Calculated properties

Crystal	Space group	Case	Theory	Remark	Result	measured
RbOH	Cmcm	under biaxial strain of +1% in the (001) plane	PET-OMat-S+D3(BJ) (machine-learned potential)	without LO-TO splitting	highest zone-center phonon frequency 3718 cm⁻¹	-
Sn7Si3	R3m	-	GFN1-xTB (tight binding)	-	lowest optical phonon at the zone centre (negative if imaginary) 24.69 cm⁻¹	-
NaO₃F	P2₁3	-	DFT (PBEsol)	-	static dielectric constant 6.5	-
TiLi2Al	Fm-3m	-	DFT (PBE)	-	volume 14.9 Å³ per atom	-
ZrN	P63/mmc	started as NiAs type	PET-OMAD-S (machine-learned potential)	-	volume 12.3 Å³ per atom	ZrN (Fm-3m): volume 11.99 Å³/atom (diffraction)
Si₃GeO₈	P2	-	revPBE	doubtful: it includes the strain energy of another functional's geometry	formation energy -2.09 eV per atom	-
HfTi3C3N	R3m	-0.5% biaxial strain in the (0001) plane	DFT (PBEsol)	-	lattice constant a 3.075 Å; lattice constant c 30.11 Å; density 7.522 g/cm³; mean distance to the nearest neighbour 2.155 Å; shortest distance from Hf to its first shell of neighbours 2.203 Å; longest distance from Hf to its first shell of neighbours 2.232 Å	-
Bi₂TiFeO₆	Amm2	-	rSCAN	-	net magnetic moment 0.40 μB per atom	-